DFT results

optB88-vdW run on gamma-InSe [No. 160], [0001] axis strained uniaxially by +3% (remark: without LO-TO splitting) finished: ω_max(Γ) = 216 1/cm [measured: unstrained InSe (γ (3R), R3m): highest zone-centre phonon 225 cm⁻¹ (single crystal, A1 nonpolar mode, Raman scattering)]
PBEsol run on Ag2TaNbO6 [No. 83] finished: m_e* = 0.38 m₀
LDA run on hexagonal diamond Si [No. 194], +1% biaxial (10-10) strain at constant perpendicular cell length finished: strain energy = 2.924 meV/atom, average in-plane normal stress (+ tensile, − compressive) = 2.353 GPa
r2SCAN run on half-Heusler LuPtBi finished: volume = 24.2 A^3/atom
rSCAN run on GeTe, 2D sheet, isotropic in-plane strain of -1% finished: conduction band minimum below the vacuum level = 3.39 eV
r2SCAN run on In2GaP2As [No. 156] finished: volume = 24.8 A^3/atom
PBE run on cubic BaTiO3 finished: volume = 13.1 A^3/atom [measured: volume 12.86 Å³/atom (diffraction)]
PBEsol run on SnSiO4 [No. 65], (001) in-plane biaxial strain of +1% finished: cell length a = 6.338 Å, lattice parameter b = 6.501 Å, lattice constant c = 2.937 Å, ρ = 5.784 g/cm³, mean nearest-neighbour (NN) spacing = 1.848 Å, shortest center-to-vertex distance in the Si coordination polyhedron = 1.780 Å
LDA run on KLaTi2O6 [No. 123], (100) in-plane biaxial strain of +3% finished: volume = 12.0 A^3/atom
r2SCAN run on PdAu3 [No. 139], +1.5% uniaxial deformation along [001], cell otherwise fixed (remark: doubtful) finished: strain energy = 2.136 meV/atom
PBEsol run on NaNbO3 [No. 161] finished: highest Gamma-point phonon wavenumber of the calculated cell = 904.5 1/cm
r²SCAN+D3(BJ) run on TiVCSi [No. 160] finished: average DOS within approximately ±0.2 eV of the Fermi level = 0.793 states/eV per atom, average Fermi velocity = 2.890 10⁵ m/s